DFT results

trigonal Si₂GeSn in P3m1
functional: GFN1-xTB (tight binding)
lowest zone-center optical phonon frequency (negative if imaginary): 42.11 cm-1

cubic Pd (palladium) in Fm-3m, at 3 GPa
functional: PBE
volume: 15.2 Å^3/atom
lab value: Pd (Fm-3m) at ambient pressure: volume = 14.75 Å³/atom (diffraction)

rhombohedral Ba₂N (dibarium nitride) in R-3m, at 2 GPa
functional: rSCAN
N(E) within ~0.2 eV of EF: 0.592 states/eV per atom
mean magnitude of the group velocity on the Fermi surface: 2.914 10⁵ m/s

orthorhombic Ag₆Cl₅I in Cmmm
functional: HSE06@PBE
calculated energy band gap: 1.94 eV

monoclinic MoMnGe₂ in P2₁, +1% biaxial strain in the (001) plane
functional: MACE-MPA-0 (machine-learned potential)
volume: 15.1 Å^3/atom

tetragonal Nb₅S₄ in I4/m
functional: PET-OMat-S (machine-learned potential)
elastic modulus C44: 85.07 GPa
Poisson's ratio (Hill): 0.266
isotropic aggregate VP: 6.211 km/s
polycrystalline shear wave velocity: 3.510 km/s
Debye temperature (elastic): 447.4 K

orthorhombic WHfSiGeO₈ in Imm2
functional: r²SCAN
remark: doubtful
N(E) within ~0.4 eV of EF: 0.195 states/eV per atom

tetragonal SnGeO₄ in P-42₁m
functional: PBE
remark: doubtful: it includes the strain energy of another functional's geometry
formation energy from the elements: -1.58 eV/atom

rhombohedral Hf₃Si₃N₈ in R3, +0.75% uniaxial strain along [0001]
functional: PBE
a-axis length: 9.229 angstrom
c-axis length: 6.764 angstrom
ρ: 7.306 g/cm^3
mean distance to the closest neighbouring atom: 1.810 angstrom
shortest bond length from Hf to its first coordination sphere: 1.970 angstrom
first-shell Hf bond distance (max.): 2.228 angstrom

orthorhombic Cu₃AuO₈ in Amm2
functional: LDA (VWN)
N(E) within ~0.4 eV of EF: 0.556 states/eV per atom

rhombohedral CdTiO₃ (cadmium titanium oxide) in R3c
functional: PBEsol
elastic modulus C33: 174.5 GPa
elastic modulus C44: 54.06 GPa
Poisson's ratio (Hill): 0.312
isotropic aggregate VP: 6.157 km/s
polycrystalline shear wave velocity: 3.219 km/s
Debye temperature (elastic): 479.2 K
lab value: CdTiO3 (perovskite structure, Pnma): longitudinal speed of sound = 7.22 km/s (polycrystal, bulk density 6.331 g/cm3), transverse speed of sound = 3.93 km/s (polycrystal, bulk density 6.331 g/cm3)

monoclinic Al₂GaN₃ in Cm, -3.6% uniaxial strain along [100]
functional: LDA
calculated smallest valence-to-conduction band gap at the same k-point: 3.231 eV
lab value: Al2GaN3 (alloy, P63mc): band gap = 4.87 eV (film, optical transmittance and reflectance)

orthorhombic Ge₃C₂ in Imm2
functional: rev-vdW-DF2
N(E) within ~0.2 eV of EF: 0.156 states/eV per atom

cubic Ir₂MgO₄ in Fd-3m, +3% biaxial strain in the (001) plane
functional: PBE
hole conductivity effective mass (directional harmonic mean): 3.522 mₑ
strain-induced change in total energy: 10.56 meV atom⁻¹
average in-plane normal stress (+ tensile, − compressive): 4.641 GPa

TiPdSi2 in Pmn21
functional: PBEsol
N(E) within ~0.2 eV of EF: 0.430 states/eV per atom

K2La2Si3O10 in I4/mmm
functional: PBEsol
volume: 11.4 Å^3/atom

Y3ScCu4 in Im-3m, -1.5% biaxial strain in the (001) plane
functional: LDA
volume: 18.1 Å^3/atom

HgPbO3 in R32
functional: SevenNet-l3i5 (machine-learned potential)
remark: without LO-TO splitting
highest optical phonon frequency at Γ: 500 cm-1

tetrataenite (FeNi)
functional: LDA (VWN)
magnetic moment per atom: 1.55 μB per atom
lab value: FeNi (alloy, Fm-3m): saturation moment per atom = 1.64 μB (magnetic induction)

trigonal W₂Se₃Te in P3m1
functional: PBE+D3(BJ)
formation energy from the elements: -0.42 eV/atom

B1 titanium monocarbide, at 4 GPa
functional: LDA
N(E) within ~0.2 eV of EF: 0.148 states/eV per atom

orthorhombic TeMoO₆ in Pmm2
functional: r²SCAN
remark: doubtful: it includes the strain energy of another functional's geometry
formation energy from the elements: -1.45 eV/atom

monoclinic LaScO₃ (lanthanum scandate) in C2/m
functional: WC
hole conductivity effective mass (directional harmonic mean): 1.829 mₑ

hexagonal WTaC₂ in P-6m2
functional: PBE
ρ: 12.72 g/cm^3
mean distance to the closest neighbouring atom: 2.119 angstrom
a-axis length: 3.671 angstrom
c-axis length: 4.349 angstrom
average of the 5 shortest interatomic distances from the W site: 2.141 angstrom